Calculated properties

Compound  Symmetry  System  experimental value  Theory  Average DOS within approximately ±0.4 eV of the Fermi level [states/eV per atom]  Degree of spin polarisation around EF [%]  Largest local spin magnetic moment μ_spin [μ_B]
Mn6Sn6Y  #191  under uniaxial strain of +2.4% in the [0001] direction  unstrained Mn6Sn6Y (P6/mmm): ordered moment 1.95 μB (single crystal, for Mn, 1.5 K, single-crystal neutron diffraction)  PW91  0.612  -19.10  2.394